Computed values

VASP (PBEsol with hybrid band edges) predicts that GaAs:Be (N_Be = 10^18.4 cm⁻³, T_growth = 1000 °C, anion share = 0.7) (remark: in holes, at the solubility limit) has a base-10 logarithm of the doping limit per cm³ of 20.36.
HSE gives tetragonal CeThO4 (space group P4/mmm, tetragonal) a calculated minimum direct band gap of 3.40 eV.
HSE gives chalcopyrite AgInTe2 a calculated minimum direct band gap of 0.95 eV. Experimentally, AgInTe2 (I-42d) has a smallest direct gap of 1.12 eV (300 K, absorption).
r²SCAN predicts that cubic PaRu3Be (space group Pm-3m, cubic) (spin polarization neglected) has a bulk modulus of 216 GPa.
r²SCAN+D4 predicts that Ag2ZnCl4 (space group Fddd) has an atomic volume of 24 Å3/atom.
r²SCAN gives trigonal Mg2OsH6 (space group P-3m1, trigonal) an atomic volume of 11 Å3/atom.
HSE gives cubic SrPtBe (space group P213, cubic) a calculated band gap of 0.0 eV.
r²SCAN+rVV10 gives Ga2Zr2TeSe (space group P4mm) a magnetic moment of 0.0 Bohr magnetons per atom.
GGA-PBE gives cubic NiRhAl2 (space group Fm-3m, cubic) a density ρ of 6.91 g/cm3, a ΔE vs. competing phases of 52 meV atom⁻¹, a cohesive energy (E_coh) of 5.15 eV per atom and a N(E_F) of 0.63 per eV per atom.
GGA-PBE gives hexagonal close-packed Re a magnetic moment of 0.0 Bohr magnetons per atom.
GGA-PBE predicts that orthorhombic BaRh (space group Cmcm, orthorhombic) has a magnetic moment of 0.0 Bohr magnetons per atom.
Our DFT code (r²SCAN, Freysoldt) predicts that the S center in Al41In7N48 has a depth of the thermodynamic transition level ε(+/−) of -0.504 eV and an optical ionization energy E_opt of 0.439 eV.
RPBE predicts that orthorhombic CaCuAl2(010) surface (space group Cmcm, orthorhombic) has a RPBE adsorption energy of H of -0.37 eV, a RPBE adsorption energy of N of -0.59 eV and a hydrogen adsorption energy minus nitrogen adsorption energy calculated with the RPBE functional of 0.22 eV.
GGA-PBE predicts that hexagonal ScTaN2(10-11) surface (space group P63/mmc, hexagonal) has a γ_surf of 2.5 J m-2.
Our DFT code (PBEsol+U) gives a hole in corundum Ga2O3 at strains of 0% and −1.2% a self-trapping energy of 0.985 eV, a hopping barrier of 0.498 eV and a photoionization energy of the trapped carrier of 2.68 eV.
r²SCAN predicts that A-type Sm2O3 has a density ρ of 7.86 g/cm3 and a ΔE vs. competing phases of 17 meV atom⁻¹. As measured, Sm2O3 (B, monoclinic, C2/m) has a density of 7.74 g/cm³.
GGA-PBE predicts that NiAs-type TiS(10-12) surface has a γ_surf of 1.1 J m-2.
GGA-PBE predicts that hexagonal BaYGa4(10-12) surface (space group P6/mmm, hexagonal) has a work function of 3.3 eV.
r²SCAN gives cubic GdMg3 (space group Fm-3m, cubic) a magnetic moment of 0.0 Bohr magnetons per atom.
r²SCAN+rVV10 predicts that hexagonal LaPtPb(11-21) surface (space group P-62m, hexagonal) has a γ_surf of 1.1 J m-2.
r²SCAN+rVV10 predicts that CsInS3 (space group P21/c) has a density ρ of 3.69 g/cm3, a ΔE vs. competing phases of 66 meV atom⁻¹ and a cohesive energy (E_coh) of 3.43 eV per atom.
GGA-PBE predicts that cubic Ir2BeSi(110) surface (space group Fm-3m, cubic) has a γ_surf of 1.5 J m-2.
Our DFT code (PBEsol) gives TiN: the TiN(001) surface with 1 Cl and 2 O added, and 1 N removed, structure b56a74 an E_rel (start = 0) of -3.67 eV.
a hybrid's calculation of manganese's light (HSE06 ΔSCF on r²SCAN+U's structure, scaled to measurement) predicts that KTa(BO3)2 (space group R-3) has a Mn⁴⁺ R-line energy of 1.81 eV.